Computed values

formula; symmetry; case; theory; remark; result; experimental value
zincblende boron monophosphide; -; -; r²SCAN+rVV10; -; E_f -0.49 eV per atom; formation enthalpy = -29 kcal/mol (cubic, 295 K, from violet phosphorus)
tetragonal holmium(III) phosphate; I4_1/amd, #141; -; RPBE; the highest polar mode's; TO phonon frequency at Γ 993 cm-1; -
L21 Ni2NbAl; -; -; DFT-PBEsol; -; unit-cell parameter a 5.928 Å; a = 5.97 Å
monoclinic CeWO4Cl; Pc, #7; r2SCAN+U relaxed structure; LC-ωPBE; -; calculated band gap 8.73 eV; -
alpha-nickel sulphide; -; -; DFT-PBE; -; site-resolved spin magnetic moment of Ni 0.00 μ_B; ordered moment = 1.66 μB (NiAs type, for Ni, 4.2 K, neutron diffraction)
monoclinic Ba(IO3)2·H2O; C2/c, #15; -; DFT (r2SCAN); -; average volume per atom 15.0 A^3/atom; volume = 14.91 Å³/atom (diffraction)
orthorhombic BaV2O5(SeO3); Pnma, #62; -; DFT-PBEsol; -; "unit-cell parameter a 13.945 Å; lattice parameter b 5.356 Å; c 8.966 Å"; a = 13.929, b = 5.379, c = 8.985 Å (296 K, diffraction, on the paper's own axes)
monoclinic CsSbS2; P2_1/c, #14; -; SCAN; -; average volume per atom 33.3 A^3/atom; volume = 32.64 Å³/atom (diffraction)
chalcopyrite copper aluminum selenide; -; -; hybrid DFT (HSE06); -; average volume per atom 21.9 A^3/atom; volume = 21.54 Å³/atom (diffraction)
monoclinic thallous telluride; C2/c, #15; -; PET-MAD (a learned potential that was trained on r²SCAN), at its own relaxed structure and not DFT's; -; average volume per atom 35.0 A^3/atom; volume = 32.68 Å³/atom (293 K, diffraction)
hexagonal CrH; P63/mmc; -; SCAN; -; "stiffness matrix element C33 212 GPa; stiffness matrix element C44 119 GPa; stiffness matrix element C66 107 GPa"; -
tetragonal trizinc diphosphide; -; -; OFR2; -; average volume per atom 18.0 A^3/atom; volume = 18.59 Å³/atom (diffraction)
BaEu2ZnO5; Pnma; -; PBE0; -; calculated band gap 3.93 eV; -
orthorhombic EuBiW2O9; Pnma, #62; -; r²SCAN+D3; -; site-resolved spin magnetic moment of Eu 5.92 μ_B; -
Na5Al3F14; P4/mnc; -; OFR2; -; "unit-cell parameter a 6.945 Å; c 10.358 Å"; a = 7.01, c = 10.41 Å (chiolite)
alpha-K2Hg3Sn2S8; -; -; rev-vdW-DF2; -; "unit-cell parameter a 19.682 Å; lattice parameter b 9.985 Å; c 8.420 Å"; a = 19.563, b = 9.853, c = 8.467 Å (293 K, diffraction, on the paper's own axes)
cotunnite-type strontium dihydride; Pnma, #62; -; hybrid DFT (HSE06); -; calculated E_g (direct) 4.92 eV; -
antifluorite dimagnesium germanide; Fm-3m, #225; -; revPBE; of the electrons alone, at long wavelengths; "index of refraction (n) 4.13; double refraction 0.000"; refractive index = 3.9 (at 550 nm, approximate value)
LaAgSb2; P4/nmm; -; BEEF-vdW; -; average volume per atom 27.5 A^3/atom; -
orthoferrite YbFeO3; Pnma; -; DFT-PBE; -; "unit-cell parameter a 5.488 Å; lattice parameter b 7.483 Å; c 5.238 Å"; a = 5.557, b = 7.57, c = 5.233 Å (diffraction, on the paper's own axes)
rocksalt stannous telluride; Fm-3m, #225; -; r²SCAN+D4; -; "G (polycrystalline average) 31.5 GPa; Young's modulus (isotropic average) 76.9 GPa; Poisson's ratio of a randomly oriented polycrystal 0.219; stiffness matrix element C11 133 GPa; stiffness matrix element C12 1.8 GPa; stiffness matrix element C13 1.8 GPa"; shear modulus = 20.8 GPa (isotropic average of measured elastic constants), Young's modulus = 51.2 GPa (ultrasonic pulse echo), Poisson's ratio = 0.267 (isotropic average of measured elastic constants), C11 = 112.5 GPa (298 K), C12 = 7.5 GPa (298 K)
manganese metatitanate-I; -; -; AM05; without LO-TO splitting; top zone-centre optical mode 630 cm-1; highest zone-centre phonon = 684 cm⁻¹ (ilmenite, ceramic, 300 K, Raman spectroscopy)
half-Heusler titanium nickel stannide; -; -; vdW-DF-cx; -; "stiffness matrix element C33 241 GPa; stiffness matrix element C44 69.7 GPa; stiffness matrix element C66 69.7 GPa"; -
ilmenite cobalt titanium trioxide; -; -; r²SCAN+D4; -; average volume per atom 10.1 A^3/atom; volume = 10.27 Å³/atom (diffraction)